Simulation summary

hexagonal SbAgSn2Al2 (space group P-6m2); GGA-PBE; mass density: 6.273 g/cm^3; average nearest-neighbor distance: 2.933 angstrom; cell length a: 5.004 angstrom; lattice parameter c: 6.361 angstrom; average nearest-neighbor distance at the 11-coordinate Al site: 3.165 angstrom
monoclinic SnCdO2 (space group P2_1/m); MACE-MPA-0+D3(BJ) (machine-learned potential); formation energy: -1.28 eV atom⁻¹
rhombohedral NbTiCGe (space group R3m); PET-MAD-S 1.6 (machine-learned potential); frequency of the lowest Γ-point optical mode (negative values denote imaginary frequencies): 113.6 1/cm
monoclinic Mo3TiC4 (space group C2/m), -1% biaxial strain in the (001) plane; GGA-PBE; D(E) averaged from about 0.2 eV below to about 0.2 eV above EF: 0.443 states/eV per atom
rhombohedral ordered CoGe0.25Si0.75 (space group R3), at 7.5 GPa; r²SCAN; calculated band gap Eg: 0.00 eV
tetragonal ZnPtSeTe (space group P4/mmm), -1.2% uniaxial strain along [110]; PET-MAD-S 1.6 (machine-learned potential); V/N: 20.4 Å³ per atom
chromium germanium telluride, freestanding sheet, on the lattice of CrSiTe3; GGA-PBEsol; magnetization M: 0.60 μB per atom
Mo2SSe3 (space group P3m1); GGA-PBEsol; calculated band gap Eg: 0.44 eV
monoclinic ZrPb2GeN4 (space group Cm), at 20 GPa; MACE-MPA-0 (machine-learned potential); V/N: 14.0 Å³ per atom
rhombohedral AlB4N5 (space group R3m); GGA-PBE; average electron effective mass: 0.52 m_e
HfZrO4 (space group P-4m2), +2% uniaxial strain along [110]; SCAN (remark: doubtful); harmonic average of the effective mass of holes over crystal directions: 1.462 m_e
Ni3SO6 (space group R-3); PBE+U; formation energy: -1.25 eV atom⁻¹
monoclinic PdSeS (space group P2_1/c), -0.5% uniaxial strain along [001]; rVV10; V/N: 21.2 Å³ per atom
monoclinic AlCu2V6Ca3 (space group C2/m); GGA-PBE; magnetization M: 0.00 μB per atom
Ge2Si3 (space group C2/m); HSE06@PBE; calculated band gap Eg: 1.00 eV
hexagonal diamond silicon, +0.5% uniaxial strain along [1-100]; PW91; V/N: 20.5 Å³ per atom [experimental value: unstrained Si (Fd-3m): volume = 20.02 Å³/atom (298 K, diffraction)]